Simulation summary

AM05 run on CoCrRhSe4 [Cm], spins 120° spiral finished: calculated E_g = 0.00 eV
r2SCAN meta-GGA run on Ir₇Nb₅ [Pmm2], uniaxial strain ∥ [010]: -1.2% finished: DOS within ~0.4 eV of E_F = 0.776 states/eV per atom, strain energy = 2.541 meV/atom, tension-positive uniaxial stress = -4.460 GPa
rVV10 run on beta-InSe (remark: without LO-TO splitting) finished: highest optical phonon frequency at Γ = 212 cm-1 [measured: highest zone-centre phonon = 227 cm⁻¹ (micro-Raman at room temperature)]
r2SCAN+D3(BJ) run on MoVS₃Se [P3m1] finished: total magnetic moment per atom = 0.16 μ_B/atom
SevenNet-l3i5 (machine-learned potential) run on Ga₄Ta₂Sc [I4/mmm], (001) plane strained biaxially by +1.5% finished: cell volume per atom = 18.1 Å³ per atom
r2SCAN meta-GGA run on Ti₂ZrSrO₇ [C2], with the lattice vectors of CaZrTi₂O₇ (remark: doubtful) finished: conduction-band effective mass = 2.39 m0
PET-MAD-S 1.6 (machine-learned potential) run on 211 MAX phase AlNb₂C finished: cell volume per atom = 14.5 Å³ per atom
AM05 run on Ti3Co2Au3 [P-62m], at 8 GPa finished: calculated E_g = 0.00 eV
r2SCAN meta-GGA run on Cd₅S₂SeTe₂ [I4mm] finished: calculated density = 6.216 g/cm3, mean nearest-neighbour (NN) spacing = 2.693 angstrom, unit-cell edge length a = 3.932 angstrom, c lattice constant = 33.20 angstrom, average distance from the Cd site to the atoms in its nearest-neighbour shell = 2.890 angstrom
PET-OMat-S (machine-learned potential) run on Cd₃FeLu₄ [P4/mmm] (remark: doubtful: it relaxed to a cell whose proportions differ from the given one's by over 8%) finished: Hill shear modulus = 25.65 GPa, VRH-averaged elastic modulus E = 67.05 GPa, elastic stiffness constant C11 = 88.83 GPa, elastic stiffness constant C12 = 33.59 GPa, elastic stiffness constant C13 = 49.50 GPa, elastic stiffness constant C33 = 79.24 GPa
r2SCAN0 run on Y6WS12 [R-3], -0.8% biaxial strain in the (0001) plane finished: calculated E_g = 2.08 eV
PBEsol+DMFT run on Li₃RhLa₄ [Pmm2], with the lattice vectors of La₄RhCu₃ finished: largest persistent d-electron local moment in the paramagnet = 0.034 μ_B, maximum instantaneous local moment of a d shell = 1.179 μ_B, mass enhancement m*/m = 1.008
DFT-LDA run on Zn₂CaCs₂S₄ [C2/m] finished: conduction-band effective mass = 0.45 m0
rev-vdW-DF2 run on SnTiS₂Se₂ [Cm], uniaxial strain ∥ [010]: -1.6% finished: DOS within ~0.2 eV of E_F = 0.205 states/eV per atom
PET-OMat-S (machine-learned potential) run on Co₉WVTi [R3m], (112̄0) plane strained biaxially by -2.4% finished: cell volume per atom = 11.0 Å³ per atom
PET-MAD-S 1.6 (machine-learned potential) run on CuW₂Ti [P4mm] finished: ΔH_f = 0.07 eV/atom
r2SCAN meta-GGA run on CuSrTeO₆ [P3̄1c], (0001) plane strained biaxially by +1.6% finished: cell volume per atom = 13.8 Å³ per atom
DFT (PBEsol) run on HfZr2PdNi3Sb4 [Pm], +0.8% biaxial strain in the (001) plane finished: DOS within ~0.4 eV of E_F = 0.495 states/eV per atom, strain energy = 1.204 meV/atom, mean biaxial stress (tension positive) = 1.299 GPa
PET-OMat-S (machine-learned potential) run on Al₅Co₂Ru₃ [R3̄m], under an applied pressure of 3 GPa finished: cell volume per atom = 12.6 Å³ per atom
r2SCAN meta-GGA run on HfWV2C4 [C2/m] finished: calculated density = 10.47 g/cm3, mean nearest-neighbour (NN) spacing = 2.097 angstrom, unit-cell edge length a = 10.05 angstrom, b-axis lattice constant = 3.056 angstrom, c lattice constant = 5.370 angstrom, conventional unit-cell parameter β = 100.0 degrees
r2SCAN+D4 run on C₁₄H₁₀N₄ [P1̄] (remark: doubtful: it includes the strain energy of another functional's geometry) finished: ΔH_f = 0.06 eV/atom
DFT-LDA run on GeBi₂Sb₂Se₇ [P3̄m1] (remark: doubtful: it includes the strain energy of another functional's geometry) finished: ΔH_f = -0.28 eV/atom
DFT-LDA run on Sn₅CdFe [Ama2] (remark: doubtful: it includes the strain energy of another functional's geometry) finished: ΔH_f = 0.06 eV/atom
DFT (PBEsol) run on C₂₄H₁₄N₂O₂Te₂ [P2₁/c] (remark: doubtful) finished: conduction-band effective mass = 4.21 m0